Computed values

[PBEsol+SOC] MoN2F4 (space group P-1), under 1 GPa: maximum site-projected spin moment = 1.699 μ_B, maximum absolute local orbital moment = 0.176 μ_B
[HISS] calcium manganese phosphide (CaMn2P2) (space group P-3m1), under uniaxial strain of +1.5% in the [0001] direction, other dimensions fixed: maximum site-projected spin moment = 4.578 μ_B [experiment: unstrained CaMn2P2 (P-3m1): ordered moment 4.2 μB (single crystal, for Mn, 6 K, single-crystal neutron diffraction)]
[r2SCAN+rVV10] FeCuC5N6O (space group I4mm), +2.4% biaxial strain in the (001) plane: maximum site-projected spin moment = 0.746 μ_B, strain energy = 11.47 meV/atom, direction-averaged in-plane stress σip (positive for tension) = 3.705 GPa
[optPBE-vdW] hafnium vanadium bromide (HfVBr6) (space group P-31m): maximum site-projected spin moment = 2.440 μ_B
[r2SCAN meta-GGA] NaCoF6 (space group R-3) (remark: doubtful: two programs disagree under PBEsol): maximum site-projected spin moment = 1.402 μ_B
[HISS] strontium iridium fluoride (SrIrF6) (space group R-3): maximum site-projected spin moment = 0.656 μ_B
[DFT-LDA] K2VCl3F (space group Immm) (remark: not the ground state): maximum site-projected spin moment = 2.993 μ_B
[HSE06 hybrid DFT] Ti-Rh compound Ti3Rh (space group Fm-3m) (remark: not the ground state): maximum site-projected spin moment = 1.586 μ_B, ν_VRH = 0.289, polycrystalline longitudinal sound velocity = 6.296 km s⁻¹, polycrystalline shear wave velocity = 3.432 km s⁻¹, Debye characteristic temperature from elastic data = 455.2 K
[HSE06 hybrid DFT] Co5Ge (space group Amm2): maximum site-projected spin moment = 2.026 μ_B
[r2SCAN meta-GGA] RbNiSbF6 (space group P3): maximum site-projected spin moment = 1.737 μ_B
[MVS] LiFe2IO6 (space group R3): maximum site-projected spin moment = 4.011 μ_B
[r2SCAN meta-GGA] calcium manganese fluoride (CaMnF6) (space group R-3), -3% axial strain in the [0001] direction: maximum site-projected spin moment = 2.567 μ_B, strain energy = 1.310 meV/atom, uniaxial normal stress (compression negative) = -0.921 GPa